Within LDA, ZnSiN2 in R-3m is found to have a wavenumber of the lowest-lying optical phonon at the Brillouin zone centre (negative if imaginary) of 108.7 cm^-1. Within r²SCAN, ordered W1.5Mo0.5Ru in P4/mmm (in the unit cell of Nb3MoRu2) is found to have a ρλ product along [001] of 11.36 10⁻¹⁶ Ω m². Within GGA-PBEsol, LiRuF6 in P312 is found to have an E_f of -2.09 eV per atom. Within r²SCAN, Ba2LaZrO6 in C2/m ([010] axis strained by -2.4%, remaining dimensions unchanged) is found to have a calculated band gap of 0.00 eV. manganese telluride in Cmc2_1 (-2.4% equibiaxial strain in (100)) was studied in GGA-PBEsol, where its a-axis lattice constant equals 4.505 Å, its b-axis lattice constant equals 7.195 Å, its lattice parameter c equals 7.012 Å, its density equals 5.334 g/cc, its mean nearest-neighbor separation equals 2.639 Å and its smallest first-neighbour distance of tellurium equals 2.639 Å. In experiments on unstrained MnTe (α, NiAs type, P63/mmc), the density is 6.062 g/cm³ (298 K, X-ray unit cell volume). Nb4W2Mo3 in P-3m1 was studied in TPSS, where its density of states within about 0.2 eV of the Fermi energy equals 0.528 states/eV per atom. Within PET-OMAD-S (machine-learned potential), TiNiSi4 in R-3m is found to have an elastic constant C44 of 97.08 GPa, a ν_VRH of 0.284, a polycrystalline P-wave velocity of 7.390 km s⁻¹, a polycrystalline shear wave velocity of 4.057 km s⁻¹ and a Debye temperature from elastic wave velocities of 553.4 K. Within r²SCAN, lead dioxide in I4_1/amd (+1.5% equibiaxial strain in (100)) is found to have a lattice parameter c of 10.91 Å, a density of 8.124 g/cc, a mean nearest-neighbor separation of 2.166 Å, a smallest first-neighbour distance of lead of 2.164 Å, a d_max from Pb to its first coordination shell of 2.207 Å and a relative change in the (100) interplanar spacing of -1.186 %. Measurements on unstrained PbO2 (P42/mnm) find a density of 9640 kg/m³ (298 K). calcium hafnate in Cmcm was studied in MACE-MPA-0 (machine-learned potential), where its E_f equals -3.49 eV per atom. Experimentally, CaHfO3 (Pnma) has a formation enthalpy of -433 kcal/mol (298 K). BaRu2Sb2 in I4/mmm was studied in PBEsol+DMFT, where its largest local d moment surviving at long times in the paramagnet equals 0.062 μB, its highest instantaneous on-site magnetic moment of the d electrons equals 1.446 μB and its quasiparticle mass enhancement factor m*/m_b equals 1.120. Lu2YAlO6 in R-3 was studied in HSE, where its calculated minimum direct band gap equals 5.718 eV. KAuSe in Cmcm was studied in LDA, where its volume equals 26.9 Å³ per atom. Experimentally, KAuSe (Cmcm) has a volume of 29.27 Å³/atom (diffraction). Within LDA, LaZnAl in Imma is found to have an E_f of -0.43 eV per atom. Within HSE, AuAsS in Pnma (in the unit cell of CuAsS) is found to have a density of states within about 0.4 eV of the Fermi energy of 0.090 states/eV per atom. Within LDA, MgPd5 in Cmmm (at p = 4.5 GPa) is found to have a density of states within about 0.2 eV of the Fermi energy of 0.977 states/eV per atom. V3Cr2W7 in Immm was studied in PET-OMAD-S (machine-learned potential), where its volume equals 14.2 Å³ per atom.